Crystal  Symmetry  Case  Theory  Remark  Result  observed
cubic BaTiO3  Pm-3m  -  HSEsol  -  volume 12 Å³/atom  volume 12.86 Å³/atom (diffraction)
Heusler Ru2MnSi  Fm-3m, #225  -  r2SCAN+rVV10  -  formation energy -0.6 eV/atom  -
wolframite-type MnMoO4  -  -  PBE  -  lattice constant a 4.732 Å; lattice constant b 5.773 Å; lattice constant c 4.973 Å; cell angle β 90.65 degrees  -
RbClO3  R3m, #160  -  r2SCAN0  -  theoretical least direct gap 8.16 eV  -
LuSi  Cmcm  -  PET-MAD (a learned potential that was trained on r2SCAN), at its own relaxed structure and not DFT's  -  volume 20 Å³/atom  -
Na2Ti2Sb2O  I4/mmm  -  r2SCAN0  -  magnetic moment 0.3 μB/atom  -
marcasite FeTe2  Pnnm  -  r2SCANh  -  spin moment of Fe 0.00 μB  -
siderite (FeCO3)  R-3c  -  r2SCAN+rVV10, under hydrostatic pressure  -  bulk modulus 125 GPa  bulk modulus 117 GPa (siderite, 300 K)
A-type Pr2O3  P-3m1, #164  geometry optimized with r2SCAN  an optimally tuned hybrid  4f levels left out  theoretical band gap 5.7 eV  band gap 3.9 eV (single crystal, optical absorption edge)
marcasite RuP2  -  geometry optimized with r2SCAN  DD-RSH-CAM with spin-orbit coupling  -  theoretical least direct gap 1.60 eV  -
SrAuSi3  I4mm, #107  -  r²SCAN  -  volume 19 Å³/atom  -
LaCuOS  P4/nmm  -  r2SCAN0  -  formation energy -2.4 eV/atom  -
ZrI3  Pmmn, #59  -  HSEsol  -  lattice constant a 6.609 Å; lattice constant b 12.838 Å; lattice constant c 7.426 Å  a = 6.679, b = 12.594, c = 7.292 Å (293 K, diffraction, on the paper's own axes)
KEuSiS4  P21, #4  -  r²SCAN  -  volume 26 Å³/atom  volume 24.64 Å³/atom (170 K, diffraction)
delta-TiH2  Fm-3m  -  LAK  -  magnetic moment 0.1 μB/atom  -
chalcopyrite AgInSe2  -  r2SCAN+rVV10 optimized structure  r2SCAN+rVV10 with independent particles and r2SCAN+rVV10's gap, where absorption reaches 1 per μm  -  theoretical optical gap 0.57 eV  band gap 1.24 eV (chalcopyrite)
Sc2Al  P63/mmc, #194  -  BEEF-vdW  -  spin moment of Sc 0.10 μB  -
GdAs  Fm-3m, #225  -  revPBE+D3  -  spin moment of Gd 6.93 μB  -
inverse spinel MgFe2O4  Imma, #74  -  rVV10  the same as without the splitting, since it is a metal in rVV10  highest phonon at Γ with LO-TO splitting 607 cm⁻¹  -
Zn2Te3O8  C2/c  -  r2SCAN+D3  -  theoretical least direct gap 3.83 eV  -
Mg10Si3O14(OH)4  Pnn2, #34  -  HSE06+D3  -  bulk modulus 161 GPa  Mg10Si3O14(OH)4 (superhydrous phase B, Pnnm): bulk modulus 132 GPa (isothermal, P-V-T fit with K' fixed at 5.8, Au pressure scale, in situ X-ray diffraction)
BaB6  Pm-3m, #221  -  rev-vdW-DF2  -  isotropic shear modulus 134 GPa; isotropic Young's modulus 309 GPa; isotropic Poisson's ratio 0.156; elastic constant C11 393 GPa; elastic constant C12 28.0 GPa; elastic constant C13 28.0 GPa  Young's modulus 385 GPa (CaB6 type)
MnPd  Pm-3m, #221  -  revPBE+D3  -  spin moment of Mn 3.71 μB  MnPd (CuAuI type, P4/mmm): ordered moment 4.4 μB (for Mn, 298 K, neutron diffraction)
Ni3Sn-type LaAl3  P63/mmc, #194  -  vdW-DF3-opt2  -  formation energy -0.5 eV/atom  formation enthalpy -176 kJ/mol (powder, direct calorimetry)
AsI3  R-3  -  rVV10  it relaxed far from the starting structure  lattice constant a 7.221 Å; lattice constant c 20.156 Å  a = 7.209, c = 21.436 Å (diffraction)
KVO3  Pbcm  -  BLYP  of the electrons alone, at long wavelengths  refractive index 1.76; birefringence 0.167  refractive index 1.842 (at 589 nm, middle principal value), size of the birefringence 0.142
CsOs2O6  Fd-3m  -  r2SCAN+D4  -  longitudinal speed of sound 5.82 km/s; transverse speed of sound 3.38 km/s; Debye temperature 458 K  Debye temperature 232 K (β-pyrochlore)
delta3-MoN  -  -  BEEF-vdW  -  elastic constant C33 700 GPa; elastic constant C44 240 GPa; elastic constant C66 169 GPa  -
CaCl2-type CaBr2  Pnnm, #58  -  revTPSS  -  volume 34 Å³/atom  volume 32.74 Å³/atom (diffraction)
CeRu4Sb12  Im-3  -  B3LYP  -  spin moment of Ce 1.03 μB  -
cubic PbF2  -  -  MS2  -  bulk modulus 77 GPa  bulk modulus 61.1 GPa (cubic, 300 K)
sillenite Bi12SiO20  -  -  HSE06+D3  -  volume 15 Å³/atom  volume 15.63 Å³/atom (diffraction)